Simulation summary

| Crystal | Space group | Theory | Result | measured |
|---|---|---|---|---|
| ZnCr2O4 | Fd-3m | LAK | a-axis lattice constant 8.409 Å | a = 8.321 Å (spinel) |
| CdCs2Ge3S8 | P2_12_12_1 | optB88-vdW | a-axis lattice constant 7.461 Å; unit cell dimension b 12.304 Å; lattice constant c 17.268 Å | a = 7.419, b = 12.51, c = 17.084 Å (293 K, diffraction, on the paper's own axes) |
| Pt3Ta | P2_1/m | PBE | a-axis lattice constant 4.929 Å; lattice angle β 100.63 deg | - |
| BiCsGeS4 | P2_1/c | optB88-vdW | a-axis lattice constant 6.607 Å; unit cell dimension b 6.883 Å; lattice constant c 19.059 Å; lattice angle β 111.97 deg | - |
| hexagonal perovskite Ta4Ba5O15 | - | revPBE+D3 | a-axis lattice constant 5.809 Å; lattice constant c 11.854 Å | a = 5.79, c = 11.802 Å (powder XRD) |
| rock salt sodium bromide | - | PBE+D3 | a-axis lattice constant 5.897 Å | a = 5.973 Å (diffraction) |
| gillespite (FeBaSi4O10) | - | B3LYP | a-axis lattice constant 7.579 Å; lattice constant c 16.454 Å | a = 7.516, c = 16.077 Å (gillespite) |
| B2 AlSc | - | r²SCAN+rVV10 | a-axis lattice constant 3.363 Å | a = 3.45 Å (CsCl type, 298 K) |
| cesium (Cs) | Fm-3m | vdW-DF-cx | a-axis lattice constant 7.619 Å | - |
| beta-magnesium molybdate | - | revPBE | a-axis lattice constant 10.506 Å; unit cell dimension b 9.536 Å; lattice constant c 7.150 Å; lattice angle β 106.04 deg | - |
| Ag2RbSbS4 | P3_221 | optB88-vdW | a-axis lattice constant 6.671 Å; lattice constant c 16.765 Å | a = 6.63, c = 16.7 Å (diffraction) |
| rhombohedral B4C | R-3m | rVV10 | a-axis lattice constant 5.651 Å; lattice constant c 12.112 Å | a = 5.61, c = 12.14 Å (hR15) |
| alpha-lithium iridate | - | PBEsol | a-axis lattice constant 4.952 Å; unit cell dimension b 8.966 Å; lattice constant c 5.093 Å; lattice angle β 108.62 deg | a = 5.175, b = 8.936, c = 5.119 Å (single crystal, 295 K, single-crystal X-ray diffraction, on the paper's own axes) |
| hexagonal lanthanum bromide | P6_3/m | PBEsol | a-axis lattice constant 7.929 Å; lattice constant c 4.447 Å | a = 7.971, c = 4.522 Å |
| L21 AlZrNi2 | - | r²SCAN0 | a-axis lattice constant 6.068 Å | a = 6.123 Å (Cu2MnAl type) |
| Au3Ho | Pmmn | LAK | a-axis lattice constant 5.071 Å; unit cell dimension b 6.452 Å; lattice constant c 5.181 Å | a = 4.966, b = 6.06, c = 5.086 Å (diffraction, on the paper's own axes) |
| CsCdAuS2 | Cmme | PBEsol | a-axis lattice constant 6.554 Å; unit cell dimension b 13.798 Å; lattice constant c 6.078 Å | a = 6.583, b = 14.055, c = 6.037 Å (diffraction, on the paper's own axes) |
| wurtzite cadmium selenide | - | rev-vdW-DF2 | a-axis lattice constant 4.344 Å; lattice constant c 7.103 Å | a = 4.3, c = 7.011 Å (hexagonal, 297 K) |
| B2 IrY | Pm-3m | r2SCAN | a-axis lattice constant 3.418 Å | a = 3.4 Å (diffraction) |
| magnesium chromite (MgCr2O4) | Fd-3m | vdW-DF2 | a-axis lattice constant 8.510 Å | a = 8.333 Å (picrochromite, spinel, 299 K, X-ray diffraction) |
| Tl | P63/mmc | LAK | a-axis lattice constant 3.736 Å; lattice constant c 5.903 Å | a = 3.45, c = 5.51 Å (hcp, 298 K) |
| MnP-type IrSi | Pnma | PBEsol | a-axis lattice constant 5.532 Å; unit cell dimension b 3.229 Å; lattice constant c 6.266 Å | a = 5.558, b = 3.211, c = 6.273 Å (diffraction, on the paper's own axes) |
| Pt | Fm-3m | HSEsol | a-axis lattice constant 3.904 Å | a = 3.92 Å (cubic) |
| Bi4Pd3Ce3 | I-43d | PBEsol | a-axis lattice constant 9.895 Å | a = 10.058 Å (cubic Y3Sb4Au3 type, XRD) |